We ran r2SCAN+D3(BJ) on Cu6SnO8 (Fm-3m) (at 6 GPa) and found that its volume is 12.2 Å³ per atom.
When Ti2Nb2MoNi (P4mm) is calculated with DFT (PBEsol), the volume is 15.4 Å³ per atom.
When Al4BN4Sb (R3m, #160) is calculated with DFT (PBEsol), the volume is 12.2 Å³ per atom.
Experimentally, ZnS (8-layer polytype, P63mc) has a volume of 19.71 Å³/atom (diffraction). When 6H-ZnS (P63mc) is calculated with DFT (PBEsol), the volume is 19.2 Å³ per atom.
When IrCoCu2Al6 (P3m1, #156) is calculated with DFT (PBEsol), the volume is 14.5 Å³ per atom.
We ran DFT (PBEsol) on La3Cu (P4/mmm, #123) and found that its volume is 28.2 Å³ per atom.
We ran HISS on RbIrS2 (P-3m1, #164) and found that its volume is 21.1 Å³ per atom.
We ran AM05 on Rh7Al (Fm-3m, #225) and found that its volume is 13.4 Å³ per atom.
Measurements on NbSe2 (P-6m2) find a volume of 22.24 Å³/atom (diffraction). When NbSe2 (Pa-3) is calculated with vdW-DF3-opt2, the volume is 21.6 Å³ per atom.
When Ir3Co (I4/mmm, #139) (under uniaxial strain of +1% in the [001] direction) is calculated with r2SCAN meta-GGA (remark: doubtful), the volume is 13.6 Å³ per atom.
When LiSeAsS (Cm, #8) is calculated with optPBE-vdW, the volume is 21.3 Å³ per atom.
When NiTiO3 (R-3) is measured, the volume is 10.08 Å³/atom (diffraction). We ran HSE06 hybrid DFT on ilmenite NiTiO3 (R-3) and found that its volume is 10.1 Å³ per atom.
When Na2CdGeO4 (I-4, #82) is calculated with MACE-MPA-0 (machine-learned potential), the volume is 15.2 Å³ per atom.
We ran DFT (PBEsol) on CoAgAu5 (R3m, #160) (↑↓↑↓ spin stacking of (11-20) planes) and found that its volume is 16.1 Å³ per atom.
When Hf2Ta2C3 (C2/m) is calculated with r2SCAN meta-GGA, the volume is 13.3 Å³ per atom.
When Ca2FeRu3Si2P2 (Iba2, #45) is calculated with DFT (PBEsol), the volume is 15.6 Å³ per atom.